Computed values

According to HSE06, the point defect Li_Pd in orthorhombic PdAl2 in #62 (sublattice concentration 1/8) has a density of electronic states g(E) within roughly 0.4 eV on either side of the Fermi level of 0.198 states/eV per atom.
According to GAM, tetragonal ScCo2BSi in #107 has a density of electronic states g(E) within roughly 0.2 eV on either side of the Fermi level of 0.413 states/eV per atom.
At the HSE06 level, a vanadium-for-tantalum substitution (4-fold site) in orthorhombic Ta10Ge5Si in #22 (sublattice concentration 1/20) shows a substitutional energy of -0.15 eV.
At the r²SCAN level, the point defect Co_Ge in A15 Mo3Ge (sublattice concentration 1/8) shows a density of electronic states g(E) within roughly 0.4 eV on either side of the Fermi level of 0.552 states/eV per atom.
At the r2SCAN+D3(BJ) level, a freestanding sheet of trigonal Pb2CdI6 in #162 (2-layer-thick film) shows an E_vac − E_VBM of 6.51 eV.
According to PBEsol, the neutral point defect V_Ca in trigonal SrCaCu2P2 in #164 (24-atom supercell, elemental reference states) has a ΔEf of 3.66 eV.
According to PBEsol, a neutral Tl interstitial in Cs4TlCl5 in I4 (40-atom cell, from the pure elements) has a ΔEf of 1.63 eV.
At the PBEsol level, the neutral point defect V_Ge (site 2 of 7) in monoclinic Ge7Si4C in #8 (36-atom supercell, elemental reference states) shows a ΔEf of 1.90 eV.
At the r2SCAN+D3(BJ) level, a freestanding sheet of orthorhombic TiS3 in #63 (3-layer-thick film) shows a cleaving energy of 0.39 J m-2.
According to r2SCAN+D3(BJ)-ATM, the (11-20) facet of trigonal ScAgTe2 in #164 (t_film = 10.4 Å) has a surface energy of 0.65 J m-2.
At the r²SCAN level, monoclinic CsKCd2P2 in #12 shows a theoretical Eg of 0.70 eV.
At the PBEsol+DMFT level, the point defect Ti_Ta in cubic TaNi3 in #223 (sublattice concentration 1/8) shows a largest persistent d-electron local moment in the paramagnet of 0.103 μ_B and an instantaneous d-shell moment (maximum over sites) of 1.625 μ_B.
According to r²SCAN, the (010) facet of monoclinic MgCd2ZnO4 in #12 (t_film = 4.7 Å) has an electron work function of 4.67 eV.
At the PBEsol level, the neutral point defect V_Cl in trigonal CsCdTlCl6 in #149 (supercell of 27 atoms) shows a net magnetic moment of the simulation cell (spin only) of 1 μ_B and a max. atomic spin moment ms of 0.266 μ_B.
At the r²SCAN level, Hf2InC MAX phase shows a ρ of 11.46 g/cm³, a mean nearest-neighbour distance of 2.481 angstrom and an In–neighbour distance averaged over the 12 closest atoms of 3.221 angstrom. Experiment gives Hf2InC (P63/mmc) a density of 11.57 g/cm³ (theoretical density from lattice parameters).
At the HISS level, the (010) facet of monoclinic Sc2CuGa2 in #12 (t_film = 8.2 Å) shows a theoretical Eg of 0.00 eV.
At the PBEsol level, Sn substituting for Mo in HfZrMoN3 in P63mc (1 in 8) shows a substitutional energy of 2.94 eV.
According to PBEsol, a neutral Zr vacancy (site 2 of 3) in HfZr2N3 in P-6m2 (48-atom cell) has a density of electronic states g(E) within roughly 0.4 eV on either side of the Fermi level of 0.256 states/eV per atom.
At the HSE12 level, the (11-20) surface of RbKZn2P2 in P-3m1 (4.0 Å film) shows a theoretical minimum vertical band gap of 2.231 eV.
At the HSE06 level, Fe substituting for Al in YAlO3 in Pnma (1 in 8) (remark: doubtful: two programs disagree under PBEsol) shows a theoretical largest energy gap near the Fermi level of 4.016 eV, a theoretical energy separation between the highest filled and lowest empty states of 4.016 eV, a net magnetic moment of the simulation cell (spin only) of 5 μ_B and a max. atomic spin moment ms of 4.140 μ_B.
According to HSE06, the point defect Cs_K in orthorhombic KNaC2 in #62 (sublattice concentration 1/8) has a theoretical largest energy gap near the Fermi level of 5.301 eV and a theoretical energy separation between the highest filled and lowest empty states of 5.301 eV.
According to r²SCAN, the point defect S_Br (4-fold site) in orthorhombic CsPbBr3 in #63 (sublattice concentration 1/18) has a cell length a of 4.517 angstrom, a b-axis lattice constant of 15.07 angstrom, a lattice parameter c of 11.26 angstrom, an average distance from the dopant site to its 2 nearest neighbors of 2.643 angstrom and a change in cell volume per atom of -1.500 %.
According to r²SCAN, the (001) surface of CoCrP2 in P21/m (11.6 Å film) (remark: doubtful: the cells may be in different spin or electronic states, so their differences needn't come from the stated change) has an electron work function of 5.33 eV.
According to r²SCAN, RhGe in Pnma has a theoretical Eg of 0.00 eV. In experiments on it, the band gap is 0 eV (a metal, no gap).
According to PBEsol, CuHfP2 in P4/nmm has a mean atomic volume of 14.4 Å3/atom.
According to r²SCAN, the point defect Ba_La in rhombohedral La2Pt6PdB in #166 (sublattice concentration 1/8) has a cell length a of 5.665 angstrom, a lattice parameter c of 20.36 angstrom, an average distance from the dopant site to its 6 nearest neighbors of 3.199 angstrom and a change in cell volume per atom of 0.515 %.
According to HSE12s, cubic Cu2In in #227 (remark: doubtful) has a density of electronic states g(E) within roughly 0.4 eV on either side of the Fermi level of 0.226 states/eV per atom.
According to PBEsol, the (11-20) facet of trigonal NaMgCuF6 in #149 (t_film = 5.1 Å) has a magnetic moment per atom of 0.00 μB/atom.
According to HSEsol, the (100) facet of tetragonal FeRhCu2 in #119 (t_film = 3.7 Å) has a theoretical Eg of 0.00 eV.
According to r²SCAN, the (110) surface of Ti4IrCo in P4/mmm (8.5 Å film) has a magnetic moment per atom of 0.23 μB/atom.
At the HSE12+SOC level, the (100) facet of orthorhombic Cs2PdS2 in #36 (t_film = 5.5 Å) (remark: doubtful: the gap is so narrow that the bands may be crossed or inverted) shows a theoretical minimum vertical band gap of 0.092 eV.
According to v2-sregTM, Ca2Pd6Sb3 in P-62m has a density of electronic states g(E) within roughly 0.4 eV on either side of the Fermi level of 0.387 states/eV per atom.